Calculated properties

GFN1-xTB (tight binding) run on Ga6N5As (P31m) (remark: without LO-TO splitting) finished: ω_max(Γ) = 463 cm⁻¹
TM run on SrLaBiS (R3m) finished: average volume per atom = 32 Å³/atom
DFT-HSE06 run on ZrVSi (P4/nmm) (remark: without LO-TO splitting) finished: ω_max(Γ) = 390 cm⁻¹
DFT-PBEsol run on HfSn2O6 (Cm) finished: static dielectric constant κ = 13
PBEsol+DMFT run on A15 Mo3Al (Pm-3n) finished: largest screened d-shell local moment in the paramagnetic phase = 0.078 Bohr magnetons, highest instantaneous on-site magnetic moment of the d electrons = 1.755 Bohr magnetons, quasiparticle mass renormalisation = 1.104
DFT-r2SCAN run on PdAu3N (Pm-3m) finished: electron-phonon coupling constant λ = 0.290, electron mean free path at 300 K = 8.229 nm
DFT-HSE06 run on ScTiCu2 (Pmma) finished: magnetization M = 0.2 Bohr magnetons per atom
DFT-PBEsol run on Hf3ZrC4 (I4/mmm) finished: phonon contribution to the basal-plane electrical resistivity at 300 K = 14.97 micro-ohm cm, phonon contribution to the c-axis resistivity at 300 K = 14.60 micro-ohm cm, electron-phonon coupling constant λ = 0.177, electron mean free path at 300 K = 22.62 nm
DFT-r2SCAN run on NaAgO (Cmme) finished: directional harmonic mean hole mass ⟨1/mh*⟩⁻¹ = 0.699 m₀
PET-OMat-S (machine-learned potential) run on Tl2AgIrCl6 (P-3m1) finished: elastic constant C44 = 1.23 GPa, Poisson's ratio from the Hill-averaged bulk and shear moduli = 0.346, longitudinal wave velocity of the polycrystalline aggregate = 1.686 km/s, vt (polycrystal) = 0.819 km/s, Debye temperature derived from elastic moduli = 88.06 K
DFT-HSE06 run on ordered LaY2Sn0.5Si0.5C (I4/mmm) finished: average volume per atom = 24 Å³/atom
DFT-r2SCAN run on Cs2KCl3 (P-3m1) finished: average volume per atom = 39 Å³/atom
DFT-HSE06 run on Ge2SSe2Te (P3m1) (remark: doubtful: it includes the strain energy of another functional's geometry) finished: formation enthalpy = 0.0 eV atom⁻¹
DFT-PBEsol run on Ti2InC MAX phase, -2.25% uniaxial strain along [0001] finished: average volume per atom = 14 Å³/atom
PET-OMat-S (machine-learned potential) run on LaCuMnGe2 (I-4m2) (remark: without LO-TO splitting) finished: ω_max(Γ) = 240 cm⁻¹
DFT-r2SCAN run on LaYSn2 (P4/mmm) finished: formation enthalpy = -0.8 eV atom⁻¹
DFT (LDA) run on Ta2Ni2Ga (Cmmm) finished: theoretical band gap Eg = 0.0 eV
DFT-r2SCAN run on α-GeTe, -1.6% biaxial strain in the (10-10) plane finished: average volume per atom = 27 Å³/atom; vs observed: unstrained GeTe (Fm-3m): volume 27.27 Å³/atom (diffraction)
DFT-HSE06 run on ordered Mn3In0.5Ga0.5C (Fm-3m), +2% uniaxial strain along [001] finished: magnetization M = 2.4 Bohr magnetons per atom
PET-MAD-S 1.6 (machine-learned potential) run on YHfAs (P4/nmm) finished: incompressibility = 83 GPa
DFT-r2SCAN run on Mg4RhPd (P4/mmm) (remark: without LO-TO splitting) finished: ω_max(Γ) = 329 cm⁻¹
DFT-PBEsol run on ordered Si0.25Ge0.75 (R3m), -3% biaxial strain in the (0001) plane finished: strain energy per atom = 23.99 meV per atom, mean biaxial stress (tension positive) = -6.122 GPa
DFT-PBEsol run on Y2SbTe (P4/mmm), on the lattice of In2SbTe finished: N(E) within ~0.2 eV of EF = 0.372 states/eV per atom, mean carrier speed at the Fermi energy = 7.247 10⁵ m/s, isotropically averaged Drude plasma energy = 4.431 eV, ħω_p,ab = 4.389 eV, intraband plasma frequency ωp (E ∥ c) = 4.515 eV, orientation-averaged ρλ product = 19.26 10⁻¹⁶ Ω m²
DD-RSH-CAM run on CdGeP2 chalcopyrite, -1% uniaxial strain along [001] finished: theoretical band gap Eg = 1.6 eV; vs observed: unstrained CdGeP2 (I-42d): band gap 1.8 eV
DFT-PBEsol run on Ta2PtAg3 (R-3m) finished: formation enthalpy = 0.4 eV atom⁻¹
DFT-r2SCAN run on La2AgMg (Amm2) finished: frequency of the lowest Γ-point optical mode (negative values denote imaginary frequencies) = 67.13 cm⁻¹
HISS run on CrSe2 (Pa-3) finished: magnetization M = 0.7 Bohr magnetons per atom
DFT-HSE06 run on CuAu-ordered CuInTe2 (P-4m2) finished: theoretical band gap Eg = 0.8 eV; vs observed: CuInTe2 (chalcopyrite, I-42d): band gap 0.98 eV
r²SCAN+D3(BJ)-ATM run on MgS2 (Pa-3) finished: average ε∞ = 5.180, mean long-wavelength refractive index = 2.276, birefringence (ne − no) = 0.000
DFT-PBEsol run on Sc2NiGa (P4/mmm) finished: incompressibility = 101 GPa
r²SCAN+D3(BJ) run on CuC2N3 (Cmcm), +1% biaxial strain in the (010) plane (remark: without LO-TO splitting) finished: ω_max(Γ) = 2405 cm⁻¹; vs observed: unstrained CuC2N3 (Cmcm): highest zone-centre phonon 2294 cm⁻¹ (powder, Raman and infrared spectroscopy)
DFT-PBEsol run on DyFe2O6 (P-31m) (remark: doubtful) finished: N(E) within ~0.2 eV of EF = 1.090 states/eV per atom, degree of spin polarisation around EF = -17.72 %